Computed values

| Crystal | Symmetry | System | Method | Cell volume per atom [Å3/atom] | observed |
|---|---|---|---|---|---|
| Zn2HfO4 | C2/m | - | r2SCAN0 | 13 | - |
| PtRhTe3 | R-3m | - | r2SCAN+D4 | 24 | - |
| hexagonal K3Bi | P63/mmc | - | r2SCAN+rVV10 | 44 | volume = 45.17 Å³/atom (diffraction) |
| ordered Cd0.8Zn0.2O | R3m | - | HSE | 15 | - |
| InSe | I4/mmm | - | r2SCANh | 25 | - |
| Ba2ZnN2 | I4/mmm | - | HSE | 22 | volume = 22.51 Å³/atom (diffraction) |
| Ge2TaTi2 | P4/mbm | - | r²SCAN | 16 | - |
| La3P2S | Immm | - | r2SCAN+rVV10 | 27 | - |
| AcB6 | Pm-3m | - | r²SCAN | 11 | - |
| BaCuN | C2/c | - | r²SCAN | 21 | volume = 20.67 Å³/atom (diffraction) |
| Ba6Mo3O14 | P3 | - | r2SCANh | 18 | - |
| CsHg2 | Imma | non-spin-polarized | r²SCAN | 38 | - |
| CeFe2Ga8 | Pbam | - | r²SCAN | 16 | - |
| AuBi2 | I4/mmm | - | r2SCAN+rVV10 | 26 | - |
| Ho2O3 | C2/m | - | r2SCAN+rVV10 | 13 | Ho2O3 (Ia-3): volume = 14.80 Å³/atom (diffraction) |
| Ge2La2Pb | Cmmm | - | r2SCAN+rVV10 | 27 | - |
| Ge2ThZn | I4/mmm | - | r2SCAN+rVV10 | 21 | - |
| Ir2MgW | P4/mmm | - | r²SCAN | 15 | - |
| Mn2Se6Ta | C2/m | - | r2SCAN+U | 23 | - |
| CdI2-type HfTe2 | - | - | r2SCAN+D4 | 31 | - |
| Cl6HfNi | P-31c | - | r2SCAN+rVV10 | 24 | - |
| Sr2Bi2S5 | P-3m1 | - | vdW-DF-cx | 26 | - |
| AsBi3Te6 | R3m | - | rev-vdW-DF2 | 33 | - |
| CePtZn | Pnma | - | r²SCAN | 21 | - |